Simulation summary

crystal	space group	case	method	remark	volume [Å³/atom]	experimental value
Ga2Al2N3P	#160	(0001) biaxial strain, ε = -1%	r²SCAN	-	13	-
PtAu4	#71	-	SevenNet-l3i5 (machine-learned potential)	-	17	-
strontium orthosilicate (Sr2SiO4)	#139	-	rigid-ion Morse (force field)	-	12	-
Ba2Mg2Sb3	#12	-	PET-OMat-S (machine-learned potential)	-	35	-
OCl2	I41/amd	at 0.5 GPa	rev-vdW-DF2	-	20	-
L12 FePd3	#221	-	DFT-LDA	-	14	-
LiLa2FeO6	R-3	-	HSE	not the ground state	11	-
MgRu2CoC	#123	-	SevenNet-l3i5 (machine-learned potential)	-	12	-
aluminum oxide (Al2O3)	#62	-	r²SCAN	doubtful: a label or description may not fit the structure that was computed	11	Al2O3 (R-3c): volume 8.48 Å³/atom (diffraction)
CdI2-type nickel dioxide	-	+1.6% [1-100] uniaxial strain	DFT-LDA	doubtful: it relaxed to a cell whose proportions differ from the given one's by over 8%	9	-
BaP2O4H4	#68	-0.5% [001] uniaxial strain	MACE-MPA-0+D3(BJ) (machine-learned potential)	-	14	unstrained BaP2O4H4 (Ccce): volume 13.64 Å³/atom (296 K, diffraction)
Zr2GaB	R-3m	-1% biaxial strain in the (11-20) plane	r2SCAN+SOC	-	17	-